Simulation summary

LDA predicts that MgRh2Si [Fm-3m] has a N(E) within ~0.2 eV of EF of 0.341 states/eV per atom and a mean Fermi speed of 4.449 10⁵ m/s.
HISS gives RbKNaP [P63mc] a lowest Γ-point phonon frequency excluding acoustic modes (imaginary reported as negative) of 52.99 1/cm.
LDA predicts that InAl2NAs2 [Immm] has a cell volume per atom of 15.5 Å³/atom.
r²SCAN predicts that Ca2YS3 [P-3m1] has a lowest Γ-point phonon frequency excluding acoustic modes (imaginary reported as negative) of 119.8 1/cm.
r²SCAN predicts that Rb2HfBr6 [I4/m] has a lowest Γ-point phonon frequency excluding acoustic modes (imaginary reported as negative) of 14.90 1/cm, an average ε∞ of 3.146, a static refractive index n(0) averaged over directions of 1.774 and a birefringence n∥ − n⊥ relative to the optic axis of -0.002.
r2SCAN+rVV10 predicts that ZrS2 (zirconium(IV) sulfide) [R-3m] (at p = 1.5 GPa) has a cell volume per atom of 22.4 Å³/atom.
r²SCAN predicts that Nb2FeNiSn2 [I-42d] has a formation energy of -0.23 eV/atom.
TM predicts that WVTe4 [R3m] (on the lattice of WMoTe4) has a net spin moment of 0.16 μB per atom.
PBEsol gives Zn3InO4 [I-42m] a formation energy of -1.35 eV/atom.
r2SCAN+D3(BJ) predicts that SrGa2H6 [R3m] has a lowest Γ-point phonon frequency excluding acoustic modes (imaginary reported as negative) of -453.5 1/cm.
DD-RSH-CAM gives ScGa4AlSb6 [P3m1] a theoretical VBM–CBM gap of 0.90 eV.
HSE06 predicts that B4PAsSb2 [R3m] (ε_[11-20] = +0.5%, uniaxial) has a theoretical minimum direct band gap of 1.964 eV, an elastic strain energy of 0.323 meV per atom and a uniaxial stress σ (positive in tension) of 1.343 GPa.
rMS-RPBEl predicts that La2S3 [R-3c] has a cell volume per atom of 30.2 Å³/atom. As measured, La2S3 (Pnma) has a volume of 25.78 Å³/atom (diffraction).
MS-B86bl predicts that Ir6Zn3Al2Ga [Immm] has a theoretical VBM–CBM gap of 0.00 eV.
HSEsol gives fluorite-type iron disilicide ((111) plane strained biaxially by +1%, remaining dimensions unchanged) (remark: without LO-TO splitting) an ω_max(Γ) of 323 1/cm.
MVS gives ScInGaN3 [P3m1] a reciprocal of the direction-averaged inverse hole effective mass of 0.666 m_e.
PBEsol predicts that K2LiP [R3m] (remark: doubtful) has a polycrystalline longitudinal elastic wave velocity vl of 3.088 km s⁻¹, a polycrystalline transverse sound velocity of 1.888 km s⁻¹ and a Debye temperature (elastic) of 199.4 K.
PBEsol predicts that YInSSe [R3m] has a formation energy of -1.35 eV/atom.
PET-MAD-S 1.6+D3(BJ) (machine-learned potential) gives AlGa3P4 [P3m1] (under +3.6% shear between [0001] and [1-100]) an elastic strain energy of 3.418 meV per atom and a τ_shear of 1.500 GPa.
r²SCAN gives La2Ni8SiGe [Immm] (remark: without LO-TO splitting) an ω_max(Γ) of 346 1/cm.
r²SCAN gives vacancy-ordered double perovskite cesium hexachlorotellurate a cell volume per atom of 32.6 Å³/atom. When it is measured, the volume is 31.69 Å³/atom (diffraction).
PBEsol gives ScAlN2 [P4/mmm] (biaxial ε∥ = +1.6%, (001) plane) (remark: without LO-TO splitting) an ω_max(Γ) of 641 1/cm.
HSE06 gives LiAlCl4 (lithium aluminum chloride) [I-4] a D_calc of 1.658 g/cm3, a mean nearest-neighbour distance of 2.188 Å, a unit-cell edge length a of 5.954 Å, a c lattice constant of 9.929 Å and an average Li-site bond length (4 nearest neighbors) of 2.392 Å.
LDA predicts that Ti4CuZn [P4/mmm] has a N(E) within ~0.2 eV of EF of 0.924 states/eV per atom.